compound & space group & case & method & result & expt. \\
\hline
ordered Si₀.₂₅Ge₀.₇₅O₂ & Immm & -3% isotropic strain within the (001) plane & rigid-ion Morse (force field) & mean atomic volume 8.8 Å³/atom & - \\
Fe₂Ga & Cmmm & - & WC & magnetic moment 0.00 μB per atom & - \\
defect chalcopyrite zinc gallium selenide & I-4 & - & PBEsol & a 5.510 angstrom; c 10.89 angstrom; density ρ 5.229 g/cc; average nearest-neighbor distance ⟨d_NN⟩ 2.435 angstrom; d_min(Ga–first shell) 2.432 angstrom; longest Ga–neighbour distance in the first coordination sphere 2.435 angstrom & a = 5.496, c = 10.99 Å (thiogallate), density 5.21 g/cm³ (defect chalcopyrite, structure assignment uncertain) \\
aluminum tantalate (AlTaO₄) & P-4m2 & - & PBE & mean atomic volume 10.0 Å³/atom & AlTaO4 (C2/m): volume 11.73 Å³/atom (diffraction) \\